Computed values

At the optB88-vdW level, MoWS2Se2 (space group P-6m2, hexagonal) (remark: without LO-TO splitting) shows an ω_max(Γ) of 410 cm-1.

According to HSE06, In2N (space group P63mc, hexagonal) (remark: without LO-TO splitting) has an ω_max(Γ) of 343 cm-1.

At the GGA-PBEsol level, Ir2Zr (space group Cmmm, orthorhombic) (remark: without LO-TO splitting) shows an ω_max(Γ) of 250 cm-1.

According to r2SCAN+D3(BJ), ZrS2 (space group R-3m, rhombohedral) (remark: without LO-TO splitting) has an ω_max(Γ) of 326 cm-1. Experimentally, ZrS2 (1T trigonal, P-3m1) has a highest zone-centre phonon of 334 cm⁻¹ (300 K, micro-Raman spectroscopy).

At the MACE-MPA-0 (machine-learned potential) level, In2AgAuNi (space group P3m1, trigonal) (remark: without LO-TO splitting) shows an ω_max(Γ) of 180 cm-1.

At the GGA-PBEsol level, AlCu2Y (space group R-3m, rhombohedral) (remark: without LO-TO splitting) shows an ω_max(Γ) of 309 cm-1.

At the GFN1-xTB (tight binding) level, δ′-Ti2N (space group I41/amd) (remark: without LO-TO splitting) shows an ω_max(Γ) of 326 cm-1.

At the vdW-DF-cx level, LuWF6 (space group Fm-3m) (remark: without LO-TO splitting) shows an ω_max(Γ) of 625 cm-1.

At the GGA-PBEsol level, Al2Se3 (space group Cc, monoclinic) ((001) plane strained biaxially by +1%) (remark: without LO-TO splitting) shows an ω_max(Γ) of 414 cm-1.

At the GFN1-xTB (tight binding) level, Co3MoSi4 (space group R3, rhombohedral) (remark: without LO-TO splitting) shows an ω_max(Γ) of 397 cm-1.

According to GGA-PBEsol, PdNb (space group P4/nmm, tetragonal) (remark: without LO-TO splitting) has an ω_max(Γ) of 234 cm-1.

According to r2SCAN+D3(BJ)-ATM, NbYO4 (space group I41/amd, tetragonal) (remark: without LO-TO splitting) has an ω_max(Γ) of 912 cm-1. Measurements on NbYO4 (M fergusonite (monoclinic), C2/c) find a highest zone-centre phonon of 832 cm⁻¹ (Raman-active modes only, Raman spectroscopy).